DFT results

Compound  Symmetry  System  Theory  Remark  Result  lab value
MnFeB₂  Amm2  +4.5% (001) biaxial strain, out-of-plane dimension fixed  HISS  -  magnetization M 1.47 μB per atom  unstrained MnFeB2 (alloy, Pnma): saturation moment per atom 0.6816 μB (magnetometry)
MgZn3Te4  P-43m  -3% biaxial strain in the (110) plane  DD-RSH-CAM  -  computed E_g 2.62 eV  unstrained MgZn3Te4 (alloy, F-43m): band gap 2.4 eV (UV-vis-NIR transmittance)
Si₂MoWO₁₀  P1̄  -  DFT-PBEsol  -  compression modulus 75 GPa  -
PtNiCu₂  I4/mmm  -  EAM (force field)  -  compression modulus 181 GPa  -
Ba3Ca  P-6m2  -  DFT-PBEsol  -  density 3.541 g/cm3; nearest-neighbor distance averaged over all atoms 4.151 angstrom; cell parameter a 4.207 angstrom; c-axis length 13.83 angstrom; ⟨d⟩ from the Ca site to its 12 NNs 4.169 angstrom  -
In₂H₂O₂SeS  Pm  -  DFT-r2SCAN  -  mean high-frequency relative permittivity 4.675; static refractive index n(0) averaged over directions 2.162  -
Rb₅AgO₂Te  P4/mmm  -  DFT-HSE06  without LO-TO splitting  maximum zone-center phonon frequency (no LO-TO splitting) 516 1/cm  -
BeO  P6₃/m  pressure: 1.5 GPa  DFT-PBEsol  -  mean atomic volume 8.1 Å³ per atom  BeO (P63mc) at ambient pressure: volume 6.90 Å³/atom (diffraction)